Calculated properties

Calculations on Sn2S3Se (P21/m) with PET-OMAD-S+D3(BJ) (machine-learned potential) yield a volume per atom of 22 Å^3/atom.
Calculations on a Si dopant on a Sb site (SiSb) (site 3 of 3) in trigonal Al6PAs2Sb3 (P3m1, No. 156) (1 in 12) with r2SCAN+D4 (remark: doubtful: the moment doesn't fit the electron count, so bands are partly filled on this k-mesh) yield a theoretical widest band gap in the vicinity of the Fermi level of 0.603 eV and a theoretical gap between the highest occupied and lowest unoccupied levels of 0.000 eV.
With DFT (PBEsol), we obtain for wulfenite (lead molybdenum oxide) (I41/a, No. 88) a directionally averaged hole effective mass (harmonic mean) of 1.313 m₀.
With r2SCAN meta-GGA, we obtain for a sheet of W3SeS5 (remark: doubtful: it includes the strain energy of another functional's geometry) an E_form of -0.8 eV per atom.
With DFT-LDA, we obtain for a neutral Au-on-P antisite in K5AuPAs (P63mc) (32-atom cell) an avg. 1NN radial relaxation around the defect (+ outward, − inward) of 0.311 angstrom and a maximum host-atom displacement of 0.311 angstrom.
With HSE06@PBE, we obtain for rhombohedral Zn2SeTe (R3m, No. 160) a theoretical band gap of 1.3 eV. Experiment gives ZnSe0.5Te0.5 (alloy, F-43m) a band gap of 2.3 eV.
Calculations on a two-dimensional structure of β-indium(II) selenide (2 layers) with HSE06@PBE yield a theoretical direct band gap of 1.751 eV. Experimentally, InSe (P63/mmc) has a band gap of 1.34 eV (as the energy of the lowest free exciton, at 17 K, by optical absorption, on a single crystal).
Calculations on triclinic HfZrBr2Cl6 (P1, No. 1) with MACE-MPA-0+D3(BJ) (machine-learned potential) yield a bulk modulus B of 13 GPa.